Simulation summary

C15 ScNi₂, -0.5% biaxial strain in the (001) plane
functional: PBE
volume: 14 Å³ per atom
measured: unstrained ScNi2 (Fd-3m): volume = 13.84 Å³/atom (diffraction)

BaO (P4/nmm)
functional: r²SCAN+D3(BJ)
remark: doubtful
hole mass (harmonic mean over directions): 1.596 m_e

CuSbTe2 (R-3m)
functional: PET-OMat-S (machine-learned potential)
remark: without LO-TO splitting
highest zone-center phonon frequency: 145 cm⁻¹

Fe₄Ta₂O₉ (P3̄c1), +1.5% biaxial strain in the (0001) plane, other dimensions held
functional: MACE-MPA-0 (machine-learned potential)
energy relative to the unstrained cell: 5.555 meV/atom
mean in-plane stress, positive in tension: 4.914 GPa

Ni2PClBr2, sheet
functional: RPBE
remark: doubtful
work function: 5.7 eV

MoSe2, sheet
functional: PBEsol
remark: without LO-TO splitting
highest zone-center phonon frequency: 355 cm⁻¹

ScGa₂AlO₆ (R3)
functional: MACE-MPA-0 (machine-learned potential)
volume: 10 Å³ per atom

SnGeSeTe (Pm), -0.8% uniaxial strain along [010]
functional: HSE06@PBE
computed band gap: 0.6 eV

Cr₂CN (P4/mmm)
functional: PET-OMat-S (machine-learned potential)
volume: 9 Å³ per atom

wurtzite CdSe (P6₃mc)
functional: HSE06@PBE
computed smallest direct gap: 1.289 eV
measured: band gap = 1.7 eV (hexagonal)

InGaAlN₃ (P3m1)
functional: SCAN
volume: 10 Å³ per atom

Ag5InSnSb (Pmm2)
functional: LDA
density of states within about 0.2 eV of the Fermi level: 0.305 states/eV per atom